Crystal; Space group; Functional; Result; expt.
mercury telluride; Pnma; hybrid DFT (HSE06); computed least direct gap 1.40 eV; HgTe (F-43m): band gap = 0 eV (a semimetal, at an unstated temperature)
lutetium borate; P-62c; DFT (r2SCAN); computed least direct gap 4.79 eV; -
barium nickelate; R-3m; hybrid DFT (HSE06); "computed least direct gap 1.95 eV; density 6.40 g/cm³; energy above competing phases 87 meV/atom"; -
gallium monoxide; Imm2; DFT (r2SCAN); computed least direct gap 2.10 eV; -